DFT results

Janus SnSSe (P3m1), at 1.5 GPa by PBE0@PBE -> calculated lowest direct bandgap 2.533 eV
antifluorite Rb2O (Fm-3m) by LAK -> calculated lowest direct bandgap 2.277 eV
YTaO$_4$ (yttrium orthotantalate) (#115) by HSE06 -> calculated lowest direct bandgap 4.192 eV [expt.: YTaO4 (C2/c): band gap 5.0 eV (transmittance)]
Ba$_2$SrTi$_3$O$_9$ (#65), (001)-plane biaxial strain: +2% by PBEsol -> calculated lowest direct bandgap 1.867 eV
cinnabar (mercury(II) sulfide) (#154) by r2SCAN+D4 -> calculated lowest direct bandgap 1.577 eV [expt.: band gap 2.0 eV]
Ge$_2$N$_2$O (#36), +1.6% biaxial strain in (001), no Poisson relaxation by HSE06@PBE -> calculated lowest direct bandgap 4.123 eV
RbAlO2 (Fd-3m), on the lattice of KAlO2 by HSE06@PBE -> calculated lowest direct bandgap 5.193 eV
InGa$_4$Al$_3$N$_8$ (#8), +3% [001] uniaxial strain by PBEsol -> calculated lowest direct bandgap 1.584 eV
MoS3, sheet by HSE06 (remark: doubtful: the cells may differ in a second way, such as a distortion that only some of them made, so their differences needn't come from the stated change) -> calculated lowest direct bandgap 2.240 eV
Sn$_2$GeSiO$_8$ (#6), (001)-plane biaxial strain: -1.5% by HSE06@PBE -> calculated lowest direct bandgap 3.533 eV
Cd$_2$Zn$_3$S$_5$ (#160), (0001)-plane biaxial strain: +2.4% by PBE -> calculated lowest direct bandgap 1.302 eV
Mg$_3$Cd$_5$S$_7$Se (#156), constrained to the Mg$_3$Zn$_5$S$_7$Se lattice by HSE06@PBE -> calculated lowest direct bandgap 2.472 eV
NaLiCu$_2$Se$_2$ (#71) by PBE -> calculated lowest direct bandgap 0.868 eV
SnPtSe4, sheet, +1% biaxial strain in its plane by HSE06@PBE -> calculated lowest direct bandgap 1.885 eV
MgCd2ZnS4 (P3m1) by HSE06@PBE -> calculated lowest direct bandgap 2.454 eV
Bi$_2$O$_3$ (bismuth sesquioxide) (#164), under 1.5 GPa by PBE0@PBE -> calculated lowest direct bandgap 3.118 eV [expt.: Bi2O3 (β, tetragonal, P-421c) at ambient pressure: band gap 2.58 eV]
CdZnS2 (P3m1) by r2SCAN -> calculated lowest direct bandgap 1.806 eV
GaAl6NAs6 (Imm2) by PBE -> calculated lowest direct bandgap 0.959 eV
rock-salt CsF (Fm-3m), +2% biaxial strain in the (001) plane by PBEsol -> calculated lowest direct bandgap 5.552 eV
2H-carborundum, (10-10)-plane biaxial strain: +2.4% by PBE -> calculated lowest direct bandgap 3.875 eV [expt.: unstrained SiC (3C, F-43m): smallest direct gap 6.0 eV (298 K)]
LuAlO$_3$ (lutetium orthoaluminate) (#12), under 6 GPa by HSE06@PBE -> calculated lowest direct bandgap 6.198 eV
SrTiO$_3$ (strontium titanium trioxide) (#38) by GLLB-SC -> calculated lowest direct bandgap 4.444 eV [expt.: SrTiO3 (Pm-3m): smallest direct gap 3.85 eV (spectroscopic ellipsometry at room temperature)]
Al$_2$PSb (#115), -2.4% [100] uniaxial strain by PBE -> calculated lowest direct bandgap 0.486 eV
ZnS (zinc monosulfide) (#194) by HSE06@PBE -> calculated lowest direct bandgap 2.812 eV [expt.: ZnS (β, F-43m): band gap 3.54 eV (300 K)]